trigonal YAlBN3 [P3m1]
functional: GW (G0W0 from PBE)
calculated VBM–CBM gap: 2.48 eV

orthorhombic Ga4N3P [Pmm2]
functional: PBE+D3(BJ)
crystallographic density D_x: 4.833 g/cm3
nearest-neighbor distance averaged over all atoms: 1.918 Å
unit cell dimension a: 3.402 Å
b-axis length: 5.999 Å
cell length c: 5.925 Å
mean first-shell distance at the Ga site: 1.922 Å

tetragonal HfSi5N8 [I-4]
functional: vdW-DF-cx
calculated direct band gap: 3.429 eV

tetragonal PbZrO2Se [P4/mmm], 5 GPa
functional: HSE03
calculated VBM–CBM gap: 1.26 eV

tetragonal ordered Sr0.5Ba0.5F2 [P4/mmm]
functional: PW91
electron effective mass m*: 0.54 m₀

CaZnCl4, sheet
functional: PBE+D4
E_vac − E_VBM: 8.11 eV

hexagonal PdAgSn2Al2 [P-6m2]
functional: r2SCAN
remark: doubtful: it includes the strain energy of another functional's geometry
ΔH_f: 0.00 eV per atom

hexagonal LiI [P63mc]
functional: PBEsol
average electronic part of the relative permittivity: 3.194
static refractive index n(0) averaged over directions: 1.787
birefringence (n_e − n_o): 0.011
observed: LiI (Fm-3m): electronic permittivity = 3.8 (tabulated), refractive index = 1.96 (298 K, Eu-activated)

monoclinic TiW [P21/m], +1.5% (001) biaxial strain
functional: PET-MAD-S 1.6 (machine-learned potential)
cell volume per atom: 16.4 Å³ per atom

CsCl-type RuTi
functional: PBEsol
mean density of states in a window of roughly ±0.2 eV centred on E_F: 0.267 states/eV per atom
mean magnitude of the group velocity on the Fermi surface: 6.361 10⁵ m/s

orthorhombic MgHf2O5 [Cmcm], uniaxial [010] strain of -0.8%
functional: r2SCAN
unit cell dimension a: 3.951 Å
b-axis length: 10.18 Å
cell length c: 10.38 Å
crystallographic density D_x: 7.339 g/cm3
nearest-neighbor distance averaged over all atoms: 2.005 Å
shortest Hf–neighbor distance in the first coordination shell: 1.961 Å

monoclinic Pt3PdGe2Si2 [Pm]
functional: PBE
mean density of states in a window of roughly ±0.2 eV centred on E_F: 0.248 states/eV per atom

CdMnTe2 [Cm], +3.6% uniaxial strain along [010]
functional: PBE
maximum local spin moment: 4.034 Bohr magnetons

monoclinic ordered AlP0.75As0.25 [Cm]
functional: r2SCAN+D3(BJ)
cell volume per atom: 20.8 Å³ per atom

orthorhombic RuIr2 [Amm2], at the lattice parameters of RuCo2
functional: LDA
mean density of states in a window of roughly ±0.2 eV centred on E_F: 0.707 states/eV per atom

orthorhombic BN [Fmm2]
functional: LDA (VWN)
remark: doubtful: it includes the strain energy of another functional's geometry
energy relative to the P63/mmc phase: 0.12 meV per atom

cubic Rb2ScAgBr6 [Fm-3m], +3% (111) biaxial strain
functional: PET-OMat-S (machine-learned potential)
cell volume per atom: 34.7 Å³ per atom

Ru2GeSi [P21], +1.5% biaxial strain in the (001) plane, other dimensions held
functional: r2SCAN+rVV10
calculated VBM–CBM gap: 0.17 eV
observed: unstrained RuSi0.5Ge0.5 (alloy, P213): band gap = 0.2 eV (electrical transport)

AlB2-type ScB2 [P6/mmm]
functional: rSCAN
mean density of states in a window of roughly ±0.2 eV centred on E_F: 0.282 states/eV per atom
mean magnitude of the group velocity on the Fermi surface: 6.299 10⁵ m/s

rhombohedral ordered Sn0.5Ge0.5S0.5Se0.5 [R3m]
functional: PBEsol
lowest Γ-point phonon frequency excluding acoustic modes (imaginary reported as negative): 62.67 cm-1

alpha-Ga2O3 [R-3c], +2% (0001) biaxial strain
functional: GFN1-xTB (tight binding)
lowest Γ-point phonon frequency excluding acoustic modes (imaginary reported as negative): 71.00 cm-1

orthorhombic Hf2ZrC3 [Cmcm], -1.6% (001) biaxial strain
functional: LDA
mean density of states in a window of roughly ±0.4 eV centred on E_F: 0.143 states/eV per atom

orthorhombic TaAlB4 [Pmmm]
functional: PBEsol
cell volume per atom: 8.7 Å³ per atom

trigonal ScBN2 [P3m1]
functional: vdW-DF
ΔH_f: -0.99 eV per atom

gamma-TiCu [P4/nmm], +0.75% biaxial strain in the (110) plane
functional: PBEsol
cell volume per atom: 14.0 Å³ per atom
observed: unstrained TiCu (P4/nmm): volume = 14.22 Å³/atom (diffraction)

monoclinic ordered Ga0.5Al0.5N [Cm]
functional: PET-MAD-S 1.6 (machine-learned potential)
cell volume per atom: 10.9 Å³ per atom

rock-salt BaSe [Fm-3m], +2.4% biaxial strain in the (001) plane, other dimensions held
functional: MACE-MPA-0 (machine-learned potential)
strain-induced change in total energy: 12.40 meV per atom
average in-plane stress (tensile positive): 2.056 GPa

trigonal CoPd [P3m1], uniaxial [0001] strain of +2.4%
functional: PBEsol
mean density of states in a window of roughly ±0.2 eV centred on E_F: 1.088 states/eV per atom
spin polarisation near the Fermi level: -67.84 %
maximum local spin moment: 1.995 Bohr magnetons
observed: unstrained CoPd (alloy, Fm-3m): ordered moment = 2 μB (for Co, neutron diffuse scattering)

PtSe2, two-dimensional crystal, in-plane uniaxial ε = +1.2%, ⊥ shortest lattice translation
functional: PET-OMat-S (machine-learned potential)
strain-induced change in total energy: 1.037 meV per atom
uniaxial stress (tension positive): 0.688 N/m

orthorhombic BaPbTiSnO6 [Ama2]
functional: SevenNet-l3i5 (machine-learned potential)
polycrystalline shear wave velocity: 2.204 km s⁻¹
Debye temperature from elastic constants: 290.8 K

trigonal ordered Mg0.4Cd0.4Hg0.2Se [P3m1], +1.5% (11-20) biaxial strain
functional: PBE
out-of-plane strain ε_⊥ for the (11-20) orientation: -1.473 %

cubic TiSb [Fm-3m]
functional: r2SCAN
mean density of states in a window of roughly ±0.2 eV centred on E_F: 1.042 states/eV per atom
mean magnitude of the group velocity on the Fermi surface: 3.619 10⁵ m/s
energy relative to the P63/mmc phase: 185.5 meV per atom